Simulation summary

Task: estimate the LDA result for CuPtK$_5$O$_2$ [P4/mmm] (remark: doubtful: it includes the strain energy of another functional's geometry).
Answer: heat of formation -0.65 eV/atom

Q: What does AM05 give for CsRbZn2SbP [P-3m1]?
A: The heat of formation is -0.31 eV/atom.

Task: estimate the RPA@r²SCAN result for ZrScMg [I4mm].
Answer: heat of formation -0.04 eV/atom

Task: estimate the WC result for Bi2STeH2 [P-3m1].
Answer: heat of formation 0.06 eV/atom

Task: estimate the PBEsol result for CoPtNi2Si4 [Pm].
Answer: heat of formation -0.65 eV/atom

Task: estimate the SCAN result for CsBe2I5 [C2].
Answer: heat of formation -1.12 eV/atom

Task: estimate the PET-OMat-S (machine-learned potential) result for Co2AgPd [P21/m].
Answer: heat of formation 0.13 eV/atom

Q: What does BEEF-vdW give for Sn$_2$MoZrS$_8$ [C2/m] (remark: doubtful: it includes the strain energy of another functional's geometry)?
A: The heat of formation is -0.69 eV/atom.

Experiment gives HgSe (F-43m) a formation enthalpy of -46 kJ/mol (298 K, thermochemical tables).
Task: estimate the AM05 result for zinc-blende HgSe [F-43m].
Answer: heat of formation -0.30 eV/atom

Task: estimate the HSE06 result for Zn$_{13}$Ni [C2/m].
Answer: heat of formation -0.07 eV/atom

Task: estimate the LAK result for NbTaO$_5$ [Pm] (remark: doubtful: it includes the strain energy of another functional's geometry).
Answer: heat of formation -3.11 eV/atom

Task: estimate the r²SCAN+SOC result for MgCa$_2$GeN [P4/mmm].
Answer: heat of formation -0.78 eV/atom

Q: What does optPBE-vdW give for Cu$_7$Ni$_2$ [Immm] (remark: doubtful: it includes the strain energy of another functional's geometry)?
A: The heat of formation is 0.03 eV/atom.

Task: estimate the PBEsol result for InHg$_2$AgS$_4$ [Pmn2$_1$].
Answer: heat of formation -0.32 eV/atom

Q: What does SevenNet-0 (machine-learned potential) give for AlZnCoBa [R3m]?
A: The heat of formation is -0.15 eV/atom.

Task: estimate the HSE06 result for Ge$_3$SnC$_4$ [Pm] (remark: doubtful: it includes the strain energy of another functional's geometry).
Answer: heat of formation 0.97 eV/atom

Task: estimate the r2SCAN result for Au$_2$Ca$_2$AsSb [P3m1].
Answer: heat of formation -0.94 eV/atom

Q: What does r2SCAN give for RhMn$_5$ [P4/mmm]?
A: The heat of formation is 0.00 eV/atom.

Q: What does r2SCAN give for Bi$_2$ScHf$_3$As$_2$ [P3m1]?
A: The heat of formation is -0.85 eV/atom.

Q: What does SevenNet-0 (machine-learned potential) give for TaMg$_2$O$_3$ [P$\bar{3}$m1]?
A: The heat of formation is -2.25 eV/atom.

Q: What does SevenNet-l3i5 (machine-learned potential) give for Bi$_2$RuKO$_6$ [R3]?
A: The heat of formation is -1.16 eV/atom.

Q: What does rev-vdW-DF2 give for SnAs4Se7 [P-3m1]?
A: The heat of formation is -0.17 eV/atom.

Q: What does PET-OMat-S (machine-learned potential) give for Ti$_3$ZrSi$_2$ [Fmm2]?
A: The heat of formation is -0.68 eV/atom.

Task: estimate the PBEsol result for BiMgNaI$_6$ [P312].
Answer: heat of formation -1.02 eV/atom